Calculated properties

compound & space group & system & method & atomic volume [Å3/atom] & expt. \\
\hline
MgZnO2 & P4/mmm & (001) in-plane biaxial strain of +3% & LDA+U & 10 & - \\
Ga4Al2N3P3 & P3m1 & under 6 GPa pressure & SevenNet-l3i5 (machine-learned potential) & 15 & - \\
Nb3Sb & Pm-3n & +1.6% biaxial strain in the (001) plane & PBEsol & 18 & unstrained Nb3Sb (Pm-3n): volume = 18.24 Å³/atom (diffraction) \\
MnFePt6 & I4/mmm & - & PBEsol & 14 & - \\
cubic SrHfO3 & Pm-3m & - & PBEsol & 14 & - \\
BaSrHf2O6 & I-42m & (110) in-plane biaxial strain of -2% & PBE & 14 & - \\
InAlAsSb & R3m & -3.6% biaxial strain in the (0001) plane & PBE & 28 & - \\
β-cobalt & - & - & PBEsol & 10 & volume = 11.13 Å³/atom (291 K, diffraction) \\